Simulation summary

| formula | space group | system | expt. | theory | remark | result |
|---|---|---|---|---|---|---|
| hexagonal ZrN | P6_3/mmc | +0.5% uniaxial strain parallel to [0001] | unstrained ZrN (Fm-3m): volume = 11.99 Å³/atom (diffraction) | PBEsol | - | average volume per atom 11.8 Å^3/atom |
| cubic NiHfSi | F-43m | - | - | PBE | - | enthalpy of formation -0.80 eV/atom |
| MgFeF4 | Cmmm | -2.25% uniaxial strain along [001], other dimensions held | - | rSCAN | - | total magnetic moment per atom 0.67 Bohr magnetons per atom |
| orthorhombic Nb3HfO8 | Cmmm | -0.8% uniaxial strain parallel to [100] | - | PBEsol | - | lattice constant a 6.771 angstrom; lattice parameter b 6.887 angstrom; c-axis length 6.086 angstrom; mass density 6.848 g/cc; average distance from each atom to its closest neighbor 2.031 angstrom; shortest center-to-vertex distance in the Nb coordination polyhedron 2.013 angstrom |
| ScInN2 | Cm | - | - | PET-MAD-S 1.6+D3(BJ) (machine-learned potential) | - | Voigt–Reuss–Hill shear modulus 125.0 GPa; polycrystalline Young's modulus (Hill) 310.4 GPa |
| tetragonal InNiCo2 | I4/mmm | - | - | PW91 | - | total magnetic moment per atom 0.76 Bohr magnetons per atom |
| Nb2Ti3N5 | I4/mmm | - | - | PBEsol | - | average volume per atom 9.8 Å^3/atom |
| orthorhombic SnHfO4 | Cmmm | shear strain of +4.5% between the [010] and [001] directions | - | PET-OMat-S (machine-learned potential) | without LO-TO splitting | highest-frequency Γ mode without LO–TO splitting 737 cm-1 |
| rhombohedral ZnK4SbAs | R3m | - | - | PET-OMAD-S (machine-learned potential) | - | enthalpy of formation -0.41 eV/atom |
| rhombohedral AlGa3Zn2O8 | R-3m | +1.5% equibiaxial strain in (0001), other strain components zero | - | HSE06@PBE | - | theoretical minimum vertical band gap 4.417 eV |
| orthorhombic V3B4 | Immm | (001) plane strained biaxially by +1.6% | - | MACE-MPA-0 (machine-learned potential) | - | ΔE vs. the undeformed cell 9.840 meV/atom; mean in-plane stress σ∥ (positive = tensile) 11.00 GPa |
| orthorhombic TiZrGe2 | Amm2 | (001) plane strained biaxially by -2% | - | LDA | - | average volume per atom 16.3 Å^3/atom |
| MoSe2 | - | freestanding sheet, ε_biax = -0.5% in plane | - | PBEsol | - | average distance from each atom to its closest neighbor 2.512 angstrom; thickness t measured between outermost atomic centres 3.341 angstrom; shortest center-to-vertex distance in the Se coordination polyhedron 2.512 angstrom; largest Se–ligand distance in the first coordination shell 2.512 angstrom |
| hexagonal GeS | P6_3/mmc | - | GeS (Pnma): volume = 20.48 Å³/atom (diffraction) | rev-vdW-DF2 | - | average volume per atom 20.3 Å^3/atom |
| Au2Ag3Pd3In2 | Pm | Pm order with 29% unlike pairs | - | PBEsol | - | N(E) within ~0.2 eV of EF 0.346 states/eV per atom; total energy with respect to the Pm configuration with 67% unlike-atom pairs 7.332 meV/atom |
| tetragonal ZnBe3O4 | I-42m | (001) plane strained biaxially by +1.5% | - | r²SCAN+D3(BJ) | - | average volume per atom 8.0 Å^3/atom |
| orthorhombic Ag3InO2 | Pmma | - | - | PBE | - | enthalpy of formation -0.18 eV/atom |
| hexagonal-diamond Ge | - | - | Ge (Fd-3m): volume = 22.63 Å³/atom (298 K, diffraction) | LDA | - | average volume per atom 22.8 Å^3/atom |
| Hf3ZrO8 | P1 | - | - | PBEsol | - | electron band mass 1.33 mₑ |
| orthorhombic PtRb2S2 | Immm | - | - | PBE | - | theoretical minimum vertical band gap 1.766 eV |
| Nb5As6 | P63/mcm | - | - | r²SCAN | - | N(E) within ~0.4 eV of EF 0.576 states/eV per atom |
| orthorhombic PdPtCoFe | Pmmm | - | - | MACE-MPA-0 (machine-learned potential) | - | lowest optical-branch frequency at the BZ center (negative for an imaginary mode) 106.6 cm-1 |
| AlN | F-43m | +2% biaxial strain in the (111) plane | unstrained AlN (zincblende, F-43m): band gap = 5.34 eV | GW (G₀W₀@PBE) | - | theoretical band-gap energy 4.52 eV |
| tetragonal HgGe4S5 | I4/mmm | - | - | PET-OMat-S (machine-learned potential) | without LO-TO splitting | highest-frequency Γ mode without LO–TO splitting 261 cm-1 |